Simulation summary

formula; symmetry; system; theory; remark; result; experimental value
Sr2Zn3Ga4Pb; P-4m2; -; PBEsol; -; average volume per atom 21 Å^3/atom; -
ZrIrCuAl; P-43m; -; SCAN; -; "reflectivity R(λ = 589 nm) 36.41 %; refractive index at 589 nm 3.162; optical constant k at λ = 589 nm 1.602; refractive index at 193 nm 1.661; optical constant k at λ = 193 nm 2.527"; -
KHBr2; R-3m; -; r2SCAN; -; "C13 9.85 GPa; C33 22.87 GPa; C44 0.70 GPa; isotropic Poisson ratio (VRH) 0.445; isotropic aggregate VP 2.294 km/s; speed of sound (shear waves, polycrystal) 0.725 km/s"; -
Pd6AuCu2Sn3; Pmmm; (010) plane strained biaxially by -2.25%, remaining dimensions unchanged; PBEsol; -; "electronic density of states near the Fermi level (within about 0.4 eV) 0.425 states/eV per atom; strain energy 18.61 meV per atom; average in-plane stress (tensile positive) -9.139 GPa"; -
Ti2Co4InAl; P4/mmm; -; r2SCAN; doubtful; "electronic density of states near the Fermi level (within about 0.2 eV) 0.309 states/eV per atom; spin polarization near the Fermi level 90.45 %; highest spin magnetic moment among all atomic sites 0.944 μB"; -
Co2TaSi2; I4/mmm; -; PBEsol; -; average volume per atom 12 Å^3/atom; -
ordered Mg0.5Zn0.5In; R-3m; -; HSE06; without LO-TO splitting; highest Γ-point phonon frequency 239 cm⁻¹; -
NbP; Pnma; -; r2SCAN; -; ΘD (elastic) 520.7 K; -
hexagonal-diamond germanium; P63/mmc; (11-20) plane strained biaxially by +4.5%, remaining dimensions unchanged; GFN1-xTB (tight binding); -; "strain energy 43.00 meV per atom; average in-plane stress (tensile positive) 5.449 GPa"; -
Na2TlPTe4; I-42m; -; MS2; -; average volume per atom 34 Å^3/atom; -
Sr5Ag; P4/mmm; -; HSE06; -; electronic density of states near the Fermi level (within about 0.2 eV) 0.926 states/eV per atom; -
Cd7BeS6Se2; P3m1; -; HSE06; -; formation energy per atom -0.7 eV atom⁻¹; -
GeSi2; P-3m1; (0001)-plane biaxial strain: -2.4%; HSE06; -; strain along the (0001) plane normal 0.805 %; -
Cs2RuI6; Fm-3m; -; SCAN+rVV10; doubtful: it includes the strain energy of another functional's geometry; formation energy per atom -1.1 eV atom⁻¹; -
In2CuO4; I4/mmm; -; SevenNet-l3i5 (machine-learned potential); -; average volume per atom 12 Å^3/atom; volume = 13.51 Å³/atom (diffraction)
2H-ScCuO2; P63/mmc; ε = +1.5% along [0001], all other strain components zero; PBEsol; -; "strain energy 3.133 meV per atom; applied uniaxial stress (σ > 0 for tension) 5.654 GPa"; -